The (110) surface of GdN (Fm-3m) (5.2 Å film) was studied in DFT-PBEsol, where its calculated band gap Eg equals 0.00 eV. When GdN (Fm-3m) is measured, the band gap is 0.95 eV (film, 95 nm, optical absorption).

Within hybrid DFT (HSE06), H4MnO2Cl2 (C2/m) is found to have a calculated band gap Eg of 5.00 eV.

Within PBE0@PBE, the zincblende carborundum (110) surface (H-terminated 7.7 Å slab) is found to have a calculated band gap Eg of 3.68 eV. As measured, bulk SiC (3C, F-43m) has a band gap of 2.4 eV (300 K).

Within hybrid DFT (HSE06), the Hg2ZnTe3 (010) surface (Imm2) (d_slab = 20.6 Å) is found to have a calculated band gap Eg of 1.02 eV.

Cu6GaSn (P-6m2) was studied in optB86b-vdW, where its calculated band gap Eg equals 0.00 eV.

Within hybrid DFT (HSE06), ordered Cd0.5Zn0.5O (R3m) is found to have a calculated band gap Eg of 1.39 eV.

The (001) surface of CoNiGeSi (P21/m) (5.8 Å film) was studied in DFT (LDA), where its calculated band gap Eg equals 0.00 eV.

ordered InSe0.5S0.5 (P3m1) was studied in PBE+D3(BJ), where its calculated band gap Eg equals 0.50 eV.

Within GW (G0W0 from PBEsol), sodium tetrathioantimonate (I-43m) is found to have a calculated band gap Eg of 3.29 eV.

Within HSE06@PBE, the (11-20) surface of MgGeN2 (P3m1) (8.0 Å film) is found to have a calculated band gap Eg of 1.98 eV. In the lab, MgGeN2 (Pna21) shows a band gap of 4.28 eV (film, optical transmittance).

the ordered Na0.5K0.5Cl (11-20) surface (R-3m) (d_slab = 8.5 Å) was studied in revPBE, where its calculated band gap Eg equals 4.39 eV.

Within HSE06@PBE, an isolated sheet of WMoSeSTe2 is found to have a calculated band gap Eg of 1.73 eV.